| crystal | symmetry | system | theory | remark | result | lab value |
|---|---|---|---|---|---|---|
| Ti<sub>8</sub>Sr<sub>7</sub>BaO<sub>24</sub> | #221 | - | HSE06 | - | computed band gap E<sub>g</sub> 3.32 eV | - |
| Ga<sub>2</sub>Ba<sub>2</sub>O<sub>5</sub> | #61 | compare: mixture | RPBE | - | V<sub>RPBE</sub> 17.18 A^3/atom; ΔE<sub>f</sub> (RPBE) -2.146 eV/atom | - |
| WLa<sub>6</sub>O<sub>12</sub> | #148 | - | HSE06 | - | V/N 15.9 A^3/atom | - |
| Ba4Lu6O13 | Iba2 | - | HSE06 | - | HSE06 Fermi surface complexity factor for electrons 1; HSE06 conduction-band effective mass in the light-mass direction 0.43 m₀; HSE06 electron effective mass along the heaviest direction 0.61 m₀; minimum same-k energy spacing from the lowest conduction band to the next near the conduction band minimum in HSE06 0.98 eV; assured N<sub>v</sub>*K* for electrons (HSE06) 1; assured electron DOS mass m<sub>de</sub> calculated with the HSE06 hybrid functional 0.49 m₀ | - |
| zinc-blende gallium arsenide | - | - | the study of doping limits (r2SCAN+rVV10, against HSE06's band edges) | - | n-type Fermi-level pinning position below the conduction band edge -0.22 eV; p-type dopability limit above the valence band edge -0.94 eV | - |
| SnCa<sub>6</sub>O<sub>8</sub> | #225 | - | r2SCAN | - | K<sub>0</sub> 108 GPa | - |
| SnFe<sub>10</sub>Ba<sub>3</sub>O<sub>20</sub> | #12 | - | r2SCAN | - | K<sub>0</sub> 103 GPa | - |
| CdAlBO4 | Pnma | neutral B vacancy | r2SCAN+rVV10 | - | net moment change per monovacancy (ΔM<sub>vac</sub>) 1 μ_B | - |
| Al<sub>7</sub>Cu<sub>5</sub>Pu | #44 | - | r2SCAN | - | V/N 14.7 A^3/atom | - |
| Pd<sub>21</sub>Ge<sub>8</sub> | #88 | - | r2SCAN | - | magnetic moment 0.00 Bohr magnetons per atom | - |
| titanium disulfide | #164 | - | r2SCAN | - | computed band gap E<sub>g</sub> 0.23 eV | band gap 0.17 eV (1T) |
| Ba<sub>2</sub>ZnP<sub>2</sub>O<sub>8</sub> | #14 | (102) surface | r2SCAN | - | γ<sub>surf</sub> 0.45 J m⁻² | - |
| Ti3Rh2Cd3 | P4/mmm | - | r2SCAN | the magnetic order is undecided | maximum on-site magnetic moment 0.79 μ_B; magnetic polarization J 0.00 T; absolute DOS spin polarization at E<sub>F</sub> 0.00 %; E(lowest non-FM order) − E(FM) -2 meV per magnetic atom | - |
| Y<sub>2</sub>NaNS<sub>2</sub> | #164 | neutral nitrogen vacancy (VN), N-rich | r2SCAN | - | ΔE<sub>f</sub> 3.65 eV | - |
| Nb8Zn | I4/mmm | (210) surface | r2SCAN | - | γ<sub>surf</sub> 2.26 J m⁻² | - |
| karrooite (magnesium dititanate) | #63 | - | r2SCAN | - | formation enthalpy -3.29 eV/atom | formation enthalpy -2509 kJ/mol (298 K, NIST-JANAF thermochemical tables) |